First-principles data

- CrK3F6 (Fm-3m, #225): r2SCAN+U+rVV10 cell volume per atom 16 Å³/atom
- Pt5PdUTh (P4/mmm, #123): r2SCAN+rVV10 cell volume per atom 18 Å³/atom
- Ta2Si (P4/nmm): DFT (PBE) cell volume per atom 17 Å³/atom
- stannite Cu2CdSnSe4 (I-42m): r2SCAN+rVV10 cell volume per atom 24 Å³/atom [lab value: volume = 24.26 Å³/atom (diffraction)]
- wurtzite AlN: DFT (PBE) cell volume per atom 11 Å³/atom [lab value: volume = 10.43 Å³/atom (diffraction)]
- Co2LuP2 (I4/mmm, #139): r2SCAN meta-GGA cell volume per atom 13 Å³/atom
- AuVTi2 (Fm-3m, #225): r2SCAN meta-GGA cell volume per atom 16 Å³/atom
- RhY3Te4 (R3m, #160): r2SCAN+rVV10 cell volume per atom 31 Å³/atom